Computed values

* ordered InP₀.₅As₀.₅ (Pmn2₁): DFT-r2SCAN cell length a 4.248 Å, lattice parameter b 8.502 Å, c-axis lattice parameter 5.996 Å, D_calc 5.146 g/cm³, avg. NN distance r_NN 2.578 Å
* HfGeSi₂O₈ (P3m1), at 3 GPa: DFT-r2SCAN cell length a 5.508 Å, c-axis lattice parameter 9.233 Å, D_calc 2.980 g/cm³, avg. NN distance r_NN 1.641 Å, minimum first-shell distance around O 1.590 Å, longest O bond length in the first coordination shell 1.927 Å
* AlNb₂C MAX phase, +0.75% equibiaxial strain in (0001): DFT-PBE cell length a 3.139 Å, c-axis lattice parameter 13.85 Å, D_calc 6.317 g/cm³, avg. NN distance r_NN 2.362 Å, minimum first-shell distance around Nb 2.191 Å, longest Nb bond length in the first coordination shell 2.191 Å; vs lab value: unstrained AlNb2C (P63/mmc): a = 3.106 Å (powder, X-ray diffraction), density 6.44 g/cm³ (ceramic)
* ordered Ge₁.₅Si₁.₅N₄ (C2), uniaxial strain ∥ [100]: +1%: DFT-PBE cell length a 9.525 Å, lattice parameter b 6.649 Å, c-axis lattice parameter 6.655 Å, D_calc 4.591 g/cm³, avg. NN distance r_NN 1.775 Å, minimum first-shell distance around Ge 1.848 Å